Mg2NiO8V2 in Cmce was studied in PBE+U, where its lattice constant a equals 6.075 Å, its lattice constant b equals 11.61 Å and its lattice constant c equals 8.378 Å.
AgCuIn4 in I422 (under biaxial strain of -3% in the (110) plane, other dimensions fixed) was studied in SevenNet-l3i5 (machine-learned potential), where its energy relative to the unstrained cell equals 14.90 meV/atom and its mean in-plane stress, positive in tension equals -3.990 GPa.
AlAs2Ga3P2 in Cm ([001] axis strained by +1.5%, remaining dimensions unchanged) was studied in DFT-PBE (remark: doubtful), where its static dielectric constant equals 13.9.
Within DFT-PBE, Co3Pt2Pd2 in I4/mmm (on the lattice of Co3Pt2Ni2) is found to have a density of states within about 0.2 eV of the Fermi level of 1.140 states/eV per atom, a spin polarisation near the Fermi level of -35.76 % and a largest spin moment on one atom of 1.773 μB.
Ge2C in P3m1 (at 6 GPa) was studied in DFT-PBEsol, where its volume equals 14.2 Å³/atom.
Co2Fe4NiPt in Amm2 ([100] axis strained by -3.6%, remaining dimensions unchanged) was studied in PET-OMat-S (machine-learned potential), where its energy relative to the unstrained cell equals 12.31 meV/atom and its uniaxial stress, positive in tension equals -9.452 GPa.
rutile-type F2Fe (cell parameters taken from ZnF2) was studied in DFT-PBE, where its mean distance to the nearest neighbour equals 2.009 Å and its mean distance from the Fe site to its 6 nearest neighbours equals 2.072 Å.
Within HSE06@PBE, GeO4Sn in Cmmm ([100] axis strained by +1.5%, remaining dimensions unchanged) is found to have a theoretical smallest direct gap of 2.154 eV.
Within DFT-PBE, a two-dimensional crystal of I2Pb is found to have a mean distance to the nearest neighbour of 3.274 Å, a height between the outermost atoms of 3.724 Å, a lattice constant a of 4.665 Å and a mean distance from the I site to its 3 nearest neighbours of 3.274 Å.
La2RhZn in P4/mmm was studied in BLYP, where its density of states within about 0.2 eV of the Fermi level equals 0.909 states/eV per atom and its mean Fermi velocity equals 3.668 10⁵ m/s.
Within DFT-HSE06, Mg5Cd2O7 in C2/m (-1% biaxial strain in the (001) plane) is found to have a theoretical band gap of 3.22 eV.
Cu9Pt2Rh in P4/mmm was studied in MACE-MPA-0 (machine-learned potential), where its shear modulus (Hill average) equals 56.07 GPa, its Young's modulus (Hill average) equals 149.5 GPa, its elastic constant C11 equals 185.1 GPa, its elastic constant C12 equals 130.3 GPa, its elastic constant C13 equals 131.6 GPa and its elastic constant C33 equals 187.9 GPa.
Within DFT-PBEsol, Cu3La2O6Y in C2/m is found to have a mean distance from the La site to its 6 nearest neighbours of 2.420 Å.
Mg2O6TiZr in P4/mmm was studied in rigid-ion Morse (force field), where its elastic constant C44 equals 72.19 GPa, its Poisson's ratio (Hill average) equals 0.275, its longitudinal speed of sound in a polycrystal equals 8.945 km/s, its transverse speed of sound in a polycrystal equals 4.981 km/s and its elastic Debye temperature equals 710.6 K.
Within PET-MAD-S 1.6 (machine-learned potential), Ag2In in P63/mmc is found to have a volume of 19.2 Å³/atom.
Within DFT-PBE, CuZr in Cm is found to have a shortest distance from Cu to its first shell of neighbours of 2.563 Å and a longest distance from Cu to its first shell of neighbours of 3.268 Å.
Within DFT (LDA), CdS4Zn3 in P4mm is found to have a volume of 20.0 Å³/atom.
Within AM05, CoIrRu in P3m1 (ε_[11-20] = -1%, uniaxial) is found to have a magnetic moment of 0.00 μB/atom.
Within vdW-DF2, HfO6Sr2Ti in I4/m (-1.5% (001) biaxial strain) is found to have a volume of 13.4 Å³/atom.
GaIn3N4 in P3m1 was studied in DFT-PBEsol, where its density equals 6.747 g/cm³, its mean distance to the nearest neighbour equals 2.072 Å, its lattice constant a equals 3.448 Å, its lattice constant c equals 11.24 Å and its shortest distance from Ga to another atom equals 1.929 Å.
monoclinic NiO4W (ε_[001] = -2.4%, uniaxial) was studied in DFT-PBEsol, where its volume equals 10.3 Å³/atom. In the lab, unstrained NiO4W (P2/c) shows a volume of 10.65 Å³/atom (diffraction).
Within SevenNet-l3i5 (machine-learned potential), AlO6Sr2Ta in R-3 is found to have a volume of 12.2 Å³/atom.
HfO4Zr in Pmmn (ε_[100] = +1%, uniaxial) was studied in TPSS, where its theoretical smallest direct gap equals 4.363 eV.
Within DFT (LDA), Nb2S3Te in Imm2 is found to have a volume of 20.6 Å³/atom.